First-principles data

Q: What does r²SCAN+rVV10 give for C₂SO₄F₄ in P2₁/c?
A: The shear modulus G is 5 GPa and the Young's modulus E is 14 GPa.

Q: What does HSE06 give for PrPa₂O₆ in Immm (remark: 4f levels left out)?
A: The calculated band gap is 0.00 eV.

Task: estimate the r2SCAN result for Zr7NbC8 in Fm-3m.
Answer: density 6.71 g/cc, energy above the lowest-energy combination of other phases -1 meV per atom, cohesive energy (E_coh) 7.67 eV atom⁻¹ and density of states at the Fermi energy 0.17 per eV per atom

Task: estimate the r2SCAN result for CaZr2Ir2 in I4/mmm.
Answer: shear modulus G 44 GPa and Young's modulus E 114 GPa

Q: What does r2SCAN give for rock-salt ThS?
A: The shear modulus G is 41 GPa and the Young's modulus E is 110 GPa.

Q: What does r²SCAN+rVV10 give for the (017) surface plane of Sr₃Cu₄Ge₄ in Immm?
A: The surface energy σ is 0.99 J/m2.

Q: What does r2SCAN give for rock-salt YP in Fm-3m?
A: The atomic volume is 22.9 Å³ per atom.
As measured, YP (Fm-3m) has a volume of 22.69 Å³/atom (diffraction).

Q: What does r2SCAN give for inverse spinel Mg₂TiO₄ in Imma?
A: The shear modulus G is 79 GPa and the Young's modulus E is 204 GPa.

Q: What does r²SCAN+rVV10 give for YZnSn₂ in P4/nmm?
A: The calculated band gap is 0.00 eV.

Q: What does LDA give for W₃B₂ in P4/mbm?
A: The magnetization M is 0.00 μB/atom.

Task: estimate the HSE06 result for Mg₈Hg₃OsS₁₂ in P1.
Answer: calculated smallest direct band-gap energy E_g,dir 1.22 eV

Task: estimate the r²SCAN+rVV10 result for La₄P₃Se in Cmmm.
Answer: atomic volume 27.7 Å³ per atom